Simulation summary

compound  symmetry  system  method  remark  result  expt.
Cs2MnS2  Ibam  -  PET-OMat-S (machine-learned potential)  -  V/N 34.0 Å^3/atom  volume 33.54 Å³/atom (diffraction)
NaMgP  P63mc  +1.5% biaxial strain in the (0001) plane  DFT (LDA)  doubtful  mean high-frequency relative permittivity 7.573; long-wavelength refractive index n∞ averaged over polarisation directions 2.752  -
HfV4Si3  I4/mcm  -  DFT-r2SCAN  -  V/N 13.9 Å^3/atom  -
Cd5Se2Te3  C2/m  -  DFT-PBEsol  doubtful: it includes the strain energy of another functional's geometry  ΔEf -0.32 eV/atom  -
CoNiGeSi  P21  -1% biaxial strain in the (100) plane  DFT (LDA)  -  Fermi-level density of states 0.444 states/eV per atom; strain energy per atom 2.175 meV atom⁻¹; mean in-plane normal stress in the tension-positive convention -3.114 GPa  -
ZrSi2N4  P21/m  -  HSE06@PBE  -  theoretical direct gap Eg,dir 3.285 eV  -
Pb2TiBiO6  Fm-3m  -  DFT-PBEsol  -  mass per unit volume 9.133 g/cm³; mean distance to the closest neighbouring atom 2.160 Å; a-axis length 8.233 Å; average nearest-neighbor distance at the 12-coordinate Pb site 2.913 Å  -
WMoS4  -  two-dimensional (2D) nanosheet, +2% uniaxial strain in its plane, at right angles to a shortest lattice vector  DFT-PBEsol  -  me* 0.38 m_0  -
GeSiC2  P3m1  +3.6% biaxial strain in the (11-20) plane, other dimensions held  DFT-PBEsol  -  lowest optical phonon frequency at Γ (imaginary shown as negative) 201.0 1/cm  -
MgMnTe2  P-3m1  -  WC  not the ground state  total magnetic moment per atom 1.22 μ_B/atom  -
Cu3Co2Ni3  P-4m2  -  DFT-PBEsol  -  ΔEf 0.09 eV/atom  -
MgPbHfTiO6  Amm2  at 6 GPa  DFT-HSE06  -  theoretical direct gap Eg,dir 4.040 eV  -
K3GdV2O8  P-3m1  -  PBE+U  -  V/N 17.6 Å^3/atom  -
CoNi2Pd2  R3m  -  PET-OMat-S (machine-learned potential)  -  C44 66.44 GPa; Poisson's ratio (Voigt–Reuss–Hill average) 0.316; speed of sound (longitudinal, polycrystalline) 5.298 km s⁻¹; S-wave velocity of the polycrystalline material 2.751 km s⁻¹; Debye temperature ΘD from the average sound velocity 391.6 K  -
MgMn  Pm-3m  -  WC  not the ground state  total magnetic moment per atom 1.48 μ_B/atom  -
Hf5TiN6  P-3m1  -  DFT-PBE  -  N(E) within ~0.4 eV of EF 0.323 states/eV per atom  -